Calculated properties

Compound & Space group & Method & Remark & Highest Γ-point phonon frequency [cm-1] & expt. \\
\hline
GaIn$_2$PAs$_2$ & I$\bar{4}$m2, tetragonal & PBEsol & without LO-TO splitting & 312 & - \\
ordered Zr$_{0.8}$Ti$_{0.2}$Zn & P4/mmm, tetragonal & SevenNet-0 (machine-learned potential) & without LO-TO splitting & 186 & - \\
zirconium orthogermanate & I$\bar{4}$m2, tetragonal & SevenNet-l3i5+D3(BJ) (machine-learned potential) & without LO-TO splitting & 700 & ZrGeO4 (I41/a): highest zone-centre phonon 802 cm⁻¹ (powder, Raman spectroscopy) \\
In$_4$AgTi$_5$ & P4/mmm, tetragonal & PET-OMat-S (machine-learned potential) & without LO-TO splitting & 226 & - \\
Nb3Cr5 & Im-3m & PET-OMat-S (machine-learned potential) & without LO-TO splitting & 295 & - \\
HfCo$_6$Ge$_4$ & P$\bar{6}$m2, hexagonal & PET-OMat-S (machine-learned potential) & without LO-TO splitting & 326 & - \\
InLa$_3$Mg$_2$ & Cmmm, orthorhombic & MACE-MPA-0 (machine-learned potential) & without LO-TO splitting & 194 & - \\
Nb$_3$Si$_4$C$_7$ & R3m, rhombohedral & SevenNet-0 (machine-learned potential) & without LO-TO splitting & 823 & - \\
Ru$_7$Fe & Fm$\bar{3}$m, cubic & PET-OMat-S (machine-learned potential) & without LO-TO splitting & 182 & - \\
IrTa & Pnma, orthorhombic & PBEsol & without LO-TO splitting & 194 & - \\
Hf3Zr2TiPd6 & Cmm2 & PET-MAD-S 1.6 (machine-learned potential) & without LO-TO splitting & 221 & - \\
InAlMgSiO$_6$ & R3, rhombohedral & MACE-MPA-0 (machine-learned potential) & without LO-TO splitting & 711 & - \\